Formula; Space group; Functional; Enthalpy of formation [eV atom⁻¹]; measured
Al2Cu2Se3Te; No. 5; r2SCAN; -0.66; -
As4CdGe2Zn; No. 82; r2SCAN; -0.18; -
spinel MgRh2O4; Fd-3m; r2SCANh; -1.57; -
Na2O9Sn4; No. 165; r2SCAN; -1.83; -
TlHPO3; P21/c; r2SCAN+rVV10; -1.65; -
AgGaMgSe3; No. 8; r2SCAN+rVV10; -0.80; -
Ca3WO6 (tricalcium tungstate); No. 148; r2SCAN+rVV10; -3.11; Ca3WO6 (P21/c): formation enthalpy -2930 kJ/mol (298 K, thermochemical tables)
Ga2SnTe; I-42d; HSE06; -0.20; -